First-principles data

r2SCAN+U gives Ba1 Fe1 O4 Sr1 (space group No. 41) a ρ_calc of 5.75 g/cc and an energy relative to competing phases of 17 meV/atom. r2SCAN gives antiperovskite Y3InC an average volume per atom of 23.8 Å³/atom. PBEsol+DMFT at 600 K, paramagnetic gives La2 Ni1 O6 Sc1 (space group No. 14) (double counting: following, kelvin: 600) a DMFT band gap in the paramagnetic phase of 0.4 eV, a DMFT long-time local moment along one axis in the paramagnetic state, maximum over sites of 1.0 μB and a largest instantaneous local magnetic moment along one axis from DMFT of 1.33 μB. r2SCAN+D4 predicts that cubic GeTe (space group No. 225) has a ρ_calc of 6.32 g/cc. When GeTe (Fm-3m) is measured, the density is 5.97 g/cm³ (NaCl type, solid at the melting point). a learned potential gives Cd3 K1 Li1 S4 (space group No. 160) (pair: Cd Li) an energy cost of the most favorable two-atom site exchange (ML potential) of -0.02 eV and a MLIP energy difference (most favourable other ordered configuration in a small cell minus this one) of -3 meV/atom. r2SCAN+rVV10 gives Cs1 P1 Rb2 (space group No. 225) a magnetic moment per atom of 0.00 μ_B/atom. r2SCAN predicts that Ga1 Ir1 Mg1 Ti1 (space group No. 216) has a ρ_calc of 9.30 g/cc, an energy relative to competing phases of 15 meV/atom and a cohesive energy of the solid of 4.72 eV/atom. r2SCAN+rVV10 gives Sr(OH)2·H2O (space group No. 26) an average volume per atom of 9.1 Å³/atom. r2SCAN+D4 predicts that Cl2 Zr1 (space group No. 164) has an average volume per atom of 21.6 Å³/atom. Measurements on Cl2 Zr1 (R3m) find a volume of 21.33 Å³/atom (diffraction). r2SCAN gives Eu1 F4 La2 O2 (space group No. 164) an average volume per atom of 16.1 Å³/atom. r2SCAN+U predicts that La2MnTiO6 (space group P21/c) has a lower of the donor d fraction at the top of the valence band and the acceptor d fraction at the bottom of the conduction band of 52 %. r2SCAN predicts that Fe1 Zn3 (space group No. 221) has an energy relative to competing phases of 2 meV/atom and a D(E_F) of 0.35 per eV per atom.